Computed values

Q: What does r²SCAN give for a C self-interstitial in Hf2Al4C5 [#166]?
A: The effective volume of one added carbon atom is 3.8 Å^3 and the difference in total cell magnetic moment (with minus without one interstitial C atom) is 0.00 μB.

Q: What does r²SCAN give for CrCo6Ga5 [#65]?
A: The net magnetic moment μ is 0.00 μB/atom.

Q: What does r²SCAN give for Y5Te3 [#62]?
A: The heat of formation is -1.10 eV atom⁻¹.

Q: What does the study of a defect in HSE06 (on r2SCAN+rVV10's structures) give for a F monovacancy in matlockite (lead chlorofluoride) [#129]?
A: The donor level below the CBM (HSE06) is 0.85 eV and the EA − E_VBM of the defect (HSE06) is 3.68 eV.

Q: What does r²SCAN give for Si in an interstitial position in Gd3Al5O12 garnet?
A: The binding energy (BE) of one additional Si atom is -7.44 eV, the effective volume of one added silicon atom is 30.4 Å^3 and the difference in total cell magnetic moment (with minus without one interstitial Si atom) is 0.00 μB.

Task: estimate the an optimally tuned hybrid with spin-orbit coupling result for SrCd2As2 [#164].
Answer: calculated band gap 0.77 eV

Q: What does r²SCAN give for LaPd2In(10-12) [#194]?
A: The surface energy is 1.04 J/m².

Task: estimate the DD-r2SCANH with spin-orbit coupling result for Ba2GeS4 [#62].
Answer: calculated band gap 4.06 eV

Q: What does r²SCAN give for the (11-21) surface of ErNiIn [P-62m]?
A: The DFT-r2SCAN adsorption energy of atomic hydrogen is -0.91 eV, the r2SCAN Ead(CO) is -2.04 eV and the ΔE(H*) − ΔE(CO*) computed with r2SCAN is 1.13 eV.

Q: What does HSE06 with spin-orbit coupling where it matters, at 300 K give for LiNbO3-type magnesium metastannate?
A: The m*_DOS,e (HSE06) is 0.32 m_0.

Task: estimate the r²SCAN result for MnCo10B3(111) [#225] (remark: on the Co side of (111), next to Co).
Answer: Ea(H2O* dissociation, r2SCAN) 0.40 eV, E_ads(dissociated H2O, adjacent fragments, r2SCAN) -1.90 eV and energy of the H2O dissociation transition state with the r2SCAN functional -0.252 eV

Q: What does r2SCAN+rVV10 give for NpHBr2 [#194]?
A: The volumetric mass density is 6.96 g/cm³, the decomposition energy ΔEd (compound minus competing phases) is 22 meV per atom and the cohesion energy is 4.06 eV atom⁻¹.

Task: estimate the the Wannier-Mott model (on r2SCAN's masses and permittivity) result for 2H-silicon carbide (remark: by the Wannier-Mott model).
Answer: calculated exciton binding energy Eb accounted for in the optical band gap 0.06 eV

Q: What does r²SCAN give for B2 ZrZn?
A: The volumetric mass density is 7.09 g/cm³, the decomposition energy ΔEd (compound minus competing phases) is -29 meV per atom, the cohesion energy is 3.90 eV atom⁻¹ and the DOS at EF is 0.16 per eV per atom.

Q: What does HSE give for zirconium tetrachloride (ZrCl4) [#29]?
A: The calculated smallest direct gap is 4.85 eV and the calculated band gap including spin-orbit coupling is 4.84 eV.

Q: What does DD-r2SCANH with spin-orbit coupling give for TlCu11Nb4Te16 [#121]?
A: The calculated band gap is 1.18 eV.

Task: estimate the r²SCAN result for Ir3Al4 [#166].
Answer: volumetric mass density 10.97 g/cm³, decomposition energy ΔEd (compound minus competing phases) 49 meV per atom, cohesion energy 6.03 eV atom⁻¹ and DOS at EF 0.44 per eV per atom

Task: estimate the r²SCAN result for LaCu5Ga7 [#44].
Answer: bulk elastic modulus 104 GPa

Q: What does r²SCAN give for titanium trisulfide (TiS3) [#11]?
A: The conduction-band density of states effective mass is 1.19 m_0, the valence-band DOS effective mass is 1.56 m_0, the minimum CB to CB+1 separation ΔE_min around the CBM is 0.34 eV, the lightest principal electron mass is 0.42 m_0, the maximum directional electron effective mass is 2.92 m_0 and the splitting between the spin-up and spin-down conduction band minima is 0.00 eV.

Task: estimate the r2SCAN+rVV10 result for α-Zr2N2S.
Answer: V/N 14.5 A^3/atom
Experiment gives it a volume of 14.43 Å³/atom (diffraction).

Task: estimate the r2SCAN+rVV10 result for MnAs2Se4 [#166].
Answer: interlayer sliding barrier 1.77 meV Å⁻² and sliding barrier ΔE_slide (larger value if there are two inequivalent gaps) 1.77 meV Å⁻²

Task: estimate the a hybrid's calculation of manganese's light (HSE06 ΔSCF on r2SCAN+U's structure, scaled to measurement) result for garnet-type Mg3Al2Ge3O12.
Answer: luminescence energy of divalent manganese 2.228 eV

Q: What does DD-r2SCANH with spin-orbit coupling give for LiPa3O8 [#221]?
A: The calculated band gap is 4.43 eV.

Task: estimate the HSE06, as a correction to r2SCAN+rVV10 result for CsGdHgTe3(100) [#63] (against: InP) (remark: a learned potential puts a cut that couldn't be used 0.06 J/m² lower).
Answer: HSE06-calculated ionization energy (IE) 3.92 eV and electron affinity χ calculated with HSE06 2.18 eV

Task: estimate the r²SCAN result for La2CCl [#166].
Answer: bulk elastic modulus 68 GPa

Q: What does r²SCAN give for H in an interstitial position in Hf2TaC2 [#15]?
A: The binding energy (BE) of one additional H atom is 0.54 eV, the effective volume of one added hydrogen atom is -0.1 Å^3 and the difference in total cell magnetic moment (with minus without one interstitial H atom) is 0.00 μB.

Task: estimate the r2SCAN+rVV10 result for Cd5Al2Te8 [#119].
Answer: V/N 33.3 A^3/atom

Task: estimate the r²SCAN result for Sc4Pd3In(01-12) [#166].
Answer: surface energy 1.31 J/m²

Task: estimate the r2SCAN+rVV10 result for NaSmTe2 [R-3m].
Answer: heat of formation -1.58 eV atom⁻¹

Task: estimate the r2SCAN+rVV10 result for In3AlO6 [#206].
Answer: V/N 11.8 A^3/atom

Task: estimate the GGA-PBEsol result for Mo16Ni31Ir [Fmm2].
Answer: volumetric mass density 10.24 g/cm³, decomposition energy ΔEd (compound minus competing phases) 9 meV per atom and DOS at EF 0.73 per eV per atom

Task: estimate the HSE result for Mg2CdTe3 [Cc].
Answer: calculated smallest direct gap 2.64 eV, volumetric mass density 4.39 g/cm³ and decomposition energy ΔEd (compound minus competing phases) 3 meV per atom